Calculated properties

| Crystal | Space group | System | Method | Result | experimental value |
|---|---|---|---|---|---|
| MoReS2Se2 | Cm | +0.8% biaxial strain parallel to (100) | PBE+D3(BJ) | calculated energy gap 0.00 eV | - |
| Al2PAs | R3m | - | DFT-PBE | cell volume per atom 22.2 Å^3/atom | - |
| CoAl | R-3m | +0.75% uniaxial strain along [11-20] | DFT (LDA) | density of states within about 0.2 eV of the Fermi energy 0.988 states/eV per atom; avg. Fermi velocity vF 3.282 10⁵ m/s; spin polarization around the Fermi energy -12.07 %; largest on-site spin moment 0.491 μ_B | - |
| ZrVSe4 | Pc | (001) in-plane biaxial strain of +1.6%, no out-of-plane cell relaxation | DFT (LDA) | magnetic moment per atom 0.17 Bohr magnetons per atom | - |
| rutile VO2 | - | - | DFT (LDA) | cell volume per atom 9.3 Å^3/atom | volume = 9.77 Å³/atom (diffraction) |
| TiTaAgCu2 | I4mm | - | EAM (force field) | frequency of the lowest Γ-point optical mode (negative values denote imaginary frequencies) 73.51 cm^-1 | - |
| spinel CuRh2Se4 | - | -1.6% biaxial strain parallel to (001) | DFT-PBEsol | density of states within about 0.4 eV of the Fermi energy 0.435 states/eV per atom; total energy per atom referenced to zero strain 4.276 meV/atom; avg. in-plane stress (+ = tension) -2.227 GPa | - |
| Sc2TaNbSe6 | R3 | +3% biaxial strain parallel to (0001) | DFT-r2SCAN | density of states within about 0.2 eV of the Fermi energy 0.533 states/eV per atom | - |